DFT results

HSE12s predicts that rhombohedral PdAu2Sn4 (R-3m) has a density of states within about 0.2 eV of the Fermi level of 0.366 states/eV per atom. rSCAN gives orthorhombic Al6P4SbAs (C222) a hole mass (harmonic mean over directions) of 0.316 m_e. DFT (r2SCAN) predicts that Sb2Ir2O7 (Fd-3m) has a density of states within about 0.4 eV of the Fermi level of 0.333 states/eV per atom. optB86b-vdW gives monoclinic Ta2NbRe4 (C2/m) a volume of 16.0 Å³ per atom. rev-vdW-DF2 gives trigonal H8TiN2F6 (P-3m1) (at 1 GPa) a volume of 8.1 Å³ per atom. Experiment gives H8TiN2F6 (P-3m1) at ambient pressure a volume of 8.39 Å³/atom (diffraction). MACE-MPA-0+D3(BJ) (machine-learned potential) predicts that tetragonal XeF2 (I4/mmm) has a volume of 21.7 Å³ per atom. DFT (PBEsol) predicts that rhombohedral FeIn2SnO6 (R-3) (spins alternating (10-11) planes) has a net moment of 0.00 μB per atom. DFT (LDA) predicts that cubic NaBaTiBiO6 (F-43m) (+1% biaxial strain in the (001) plane) has a calculated smallest direct gap of 0.851 eV. GAM gives wurtz-kesterite Ag2FeSiS4 (spins parallel) a density of states within about 0.4 eV of the Fermi level of 0.308 states/eV per atom, a spin polarisation near the Fermi level of -99.92 % and a largest spin moment on one atom of 3.291 μB. DFT (PBEsol) gives trigonal Mn2Ga3 (P-3m1) (-3.6% biaxial strain in the (0001) plane, other dimensions held) a mean distance to the nearest neighbour of 2.388 Å, a shortest distance from Ga to its first shell of neighbours of 2.350 Å and a longest distance from Ga to its first shell of neighbours of 2.946 Å. PET-OMat-S (machine-learned potential) predicts that In4Al3P6Sb (R3m) (on the lattice of In4Ga3P6Sb) has a shear modulus (Hill average) of 32.68 GPa, a Young's modulus (Hill average) of 83.09 GPa, an elastic constant C11 of 108.3 GPa, an elastic constant C12 of 38.35 GPa, an elastic constant C13 of 32.20 GPa and an elastic constant C33 of 123.2 GPa. PBEsol+D3(BJ) gives rhombohedral NaCdI3 (R-3) (+2% biaxial strain in the (0001) plane, other dimensions held) a hole mass (harmonic mean over directions) of 1.245 m_e. DFT (LDA) predicts that cubic RuBiO3 (Pm-3m) has a density of states within about 0.4 eV of the Fermi level of 0.851 states/eV per atom. DFT (LDA) predicts that trigonal Ge3Cl2Br4 (P-3m1) (+3.6% biaxial strain in the (0001) plane) has a hole mass (harmonic mean over directions) of 1.300 m_e. vdW-DF-C09 gives tetragonal Ba3Lu2Se6 (I4/mmm) a mean electron mass of 0.78 electron masses. CHGNet 0.3.0 (machine-learned potential) gives trigonal PbV2O6 (P-31m) a bulk modulus of 108 GPa. When PbV2O6 (Pnma) is measured, the bulk modulus is 86.1 GPa (synchrotron powder X-ray diffraction under pressure in neon).